First-principles data

## Ba2TiSnO6 (Fm-3m)
WC results
me*: 0.45 m0

## Zr9Cr3ReC (P63/mmc)
PBE results
magnetic moment per atom: 0.00 μ_B/atom

## K3Cl2Br (P-3m1), -2% biaxial strain in the (0001) plane
SCAN results
me*: 0.39 m0

## monoclinic GaInO3 (Cm, No. 8), +3.6% biaxial strain in (001), no Poisson relaxation
PBEsol results
elastic strain energy: 23.34 meV atom⁻¹
direction-averaged in-plane stress σip (positive for tension): 8.712 GPa

## rhombohedral BiSbS3 (R3m, No. 160), -1.5% strain applied along the [1-100] axis
LAK results
calculated bandgap energy: 0.88 eV

## NbS2 (niobium disulfide), atomically thin sheet
PBE results
remark: without LO-TO splitting
ω_max(Γ): 376 1/cm

## Pt2Si (P-62m)
PBEsol results
V/N: 14.4 Å3/atom
experiment: Pt2Si (I4/mmm): volume 15.49 Å³/atom (diffraction)

## rock-salt InN (Fm-3m)
LDA results
compression modulus: 180 GPa
experiment: bulk modulus 170 GPa (rocksalt)